Calculated properties

SnSi<sub>3</sub> in Fmm2, +1% uniaxial strain along [001] / GGA-PBEsol / lowest zone-centre optic mode frequency (negative when imaginary): 89.36 cm-1
4H-silicon carbide, +3% biaxial strain in the (0001) plane, other dimensions held / GGA-PBE / lowest zone-centre optic mode frequency (negative when imaginary): 190.1 cm-1 / average high-frequency dielectric constant: 7.307 / long-wavelength refractive index n<sub>∞</sub> averaged over polarisation directions: 2.703 / n<sub>e</sub> − n<sub>o</sub>: 0.005 [experimental value: SiC (4-layer polytype, P63mc): size of the birefringence 0.0543 (doped, at 584 nm, interference fringes in a prism); unstrained SiC (4-layer polytype, P63mc): electronic permittivity 6.78 (along c, fit to measured refractive indices); unstrained SiC (4H, P63mc): refractive index 2.64 (at 600 nm)]
InAl<sub>7</sub>P<sub>5</sub>As<sub>3</sub> in Cm / GFN1-xTB (tight binding) / lowest zone-centre optic mode frequency (negative when imaginary): 43.95 cm-1
lithium chloride in P6<sub>3</sub>mc / GGA-PBEsol / lowest zone-centre optic mode frequency (negative when imaginary): 72.40 cm-1 / average high-frequency dielectric constant: 2.540 [experimental value: LiCl (Fm-3m): electronic permittivity 2.78]
Al<sub>2</sub>InGaO<sub>6</sub> in R3, on the lattice of Sc2InGaO6 / GGA-PBEsol / lowest zone-centre optic mode frequency (negative when imaginary): 110.5 cm-1 / average high-frequency dielectric constant: 4.455 / long-wavelength refractive index n<sub>∞</sub> averaged over polarisation directions: 2.111 / n<sub>e</sub> − n<sub>o</sub>: -0.037
TiMoS<sub>4</sub> in Pm / GFN1-xTB (tight binding) / lowest zone-centre optic mode frequency (negative when imaginary): 117.4 cm-1
HfZrNb<sub>2</sub>O<sub>8</sub> in C222 / SevenNet-l3i5 (machine-learned potential) / lowest zone-centre optic mode frequency (negative when imaginary): 81.19 cm-1
MgCu2-type BaPd<sub>2</sub> / GGA-PBE / lowest zone-centre optic mode frequency (negative when imaginary): 81.34 cm-1
FeCo<sub>2</sub>Ni in R-3m / PET-OMat-S (machine-learned potential) / lowest zone-centre optic mode frequency (negative when imaginary): 82.85 cm-1
hcp magnesium / r²SCAN / lowest zone-centre optic mode frequency (negative when imaginary): 138.3 cm-1
CdZnSeTe in P3m1, -1% biaxial strain in the (0001) plane / GGA-PBE / lowest zone-centre optic mode frequency (negative when imaginary): -31.18 cm-1
Pd<sub>3</sub>Fe in Fm-3m / MACE-MPA-0 (machine-learned potential) / lowest zone-centre optic mode frequency (negative when imaginary): 124.1 cm-1
HfZrN2 in P4/mmm, at 9 GPa / GGA-PBEsol / lowest zone-centre optic mode frequency (negative when imaginary): 183.3 cm-1
alpha-tungsten carbide, +3.6% shear strain between [1-100] and [11-20] / r²SCAN / lowest zone-centre optic mode frequency (negative when imaginary): 567.3 cm-1
GeSSe in P3m1 / RPBE+D3 / lowest zone-centre optic mode frequency (negative when imaginary): 139.0 cm-1
NaCl-type indium monotelluride, +1% biaxial strain in the (001) plane / SevenNet-0 (machine-learned potential) / lowest zone-centre optic mode frequency (negative when imaginary): 37.16 cm-1
CuCo in R-3m / MACE-MPA-0 (machine-learned potential) / lowest zone-centre optic mode frequency (negative when imaginary): 119.5 cm-1
AlB2-type ScB2 in P6/mmm, -0.5% uniaxial strain along [1-100] / GGA-PBEsol / lowest zone-centre optic mode frequency (negative when imaginary): 429.4 cm-1
WTi<sub>3</sub>Si<sub>4</sub> in Pmm2 / PET-MAD-S 1.6 (machine-learned potential) / lowest zone-centre optic mode frequency (negative when imaginary): 72.56 cm-1
SnCSi<sub>2</sub>O<sub>8</sub> in Immm / GGA-PBE / lowest zone-centre optic mode frequency (negative when imaginary): -468.9 cm-1
WMoS<sub>2</sub>Se<sub>2</sub> in P-6m2, +1% biaxial strain in the (0001) plane / GFN1-xTB (tight binding) (remark: doubtful: it relaxed to a cell whose proportions differ from the given one's by over 8%) / lowest zone-centre optic mode frequency (negative when imaginary): 22.95 cm-1
TaSi<sub>4</sub>C<sub>3</sub>Ge<sub>2</sub> in P3m1 / GFN1-xTB (tight binding) / lowest zone-centre optic mode frequency (negative when imaginary): -30.74 cm-1
Zn3S2Te in I-4m2, -3% biaxial strain in the (001) plane / Stillinger-Weber (force field) / lowest zone-centre optic mode frequency (negative when imaginary): 89.89 cm-1
Re<sub>2</sub>SSe<sub>3</sub> in P-3m1 / PBE+D3(BJ) / lowest zone-centre optic mode frequency (negative when imaginary): 16.89 cm-1